Calculations on cubic Co2GaMn (Pm-3m) with PBEsol yield a cell volume per atom of 11.2 A^3/atom.
With HSE06+D3, we obtain for triclinic C10H5Cl2NO2 (P-1) (at 1 gigapascals) a cell volume per atom of 10.9 A^3/atom. Experiment gives C10H5Cl2NO2 (P-1) at ambient pressure a volume of 11.82 Å³/atom (173 K, diffraction).
With PBEsol, we obtain for tetragonal Al3InP4 (I4/mmm) a cell volume per atom of 17.2 A^3/atom.
Calculations on cubic Ni3S4 (Fd-3m) with LDA yield a cell volume per atom of 14.0 A^3/atom. As measured, it has a volume of 15.10 Å³/atom (diffraction).
Calculations on tetragonal BrCs2N3 (P4/mbm) with PBEsol yield a cell volume per atom of 26.7 A^3/atom.
With r2SCAN, we obtain for cubic Ag2HfO6S (Fm-3m) a cell volume per atom of 10.4 A^3/atom.
With rigid-ion Morse (force field), we obtain for monoclinic CaGe2O5 (at 12 gigapascals) a cell volume per atom of 10.9 A^3/atom. Experiment gives CaGe2O5 (P1) at ambient pressure a volume of 11.28 Å³/atom (diffraction).
With CHGNet 0.3.0+D3(BJ) (machine-learned potential), we obtain for hexagonal N (P6_3/mmc) (at 1 gigapascals) (remark: doubtful: it relaxed to a cell whose proportions differ from the given one's by over 8%) a cell volume per atom of 17.1 A^3/atom.
Calculations on monoclinic Br4LiY (P2/m) (+2% uniaxial strain parallel to [010]) with PET-OMAD-S+D3(BJ) (machine-learned potential) yield a cell volume per atom of 27.0 A^3/atom.
With r2SCAN+D3(BJ), we obtain for trigonal AlGa3Se3Te (P3m1) ((0001) biaxial strain, ε = +0.5%) a cell volume per atom of 26.3 A^3/atom.
Calculations on hexagonal Mg3N3P (P6_3/mmc) with HSE06 yield a cell volume per atom of 12.9 A^3/atom.
With MACE-MPA-0 (machine-learned potential), we obtain for tetragonal Al3NiRu2 (P4/mmm) a cell volume per atom of 13.1 A^3/atom.
Calculations on monoclinic Au7Cr3 (C2/m) with r2SCAN (remark: not the ground state) yield a cell volume per atom of 17.0 A^3/atom.
Calculations on monoclinic ClRhTe (C2/m) with rev-vdW-DF2 yield a cell volume per atom of 23.0 A^3/atom.
With LDA, we obtain for cubic AgF6Sb (Fm-3m) a cell volume per atom of 18.5 A^3/atom. In the lab, AgF6Sb (Ia-3) shows a volume of 14.70 Å³/atom (diffraction).
With PBEsol, we obtain for trigonal O6SbYZr (P312) a cell volume per atom of 13.2 A^3/atom.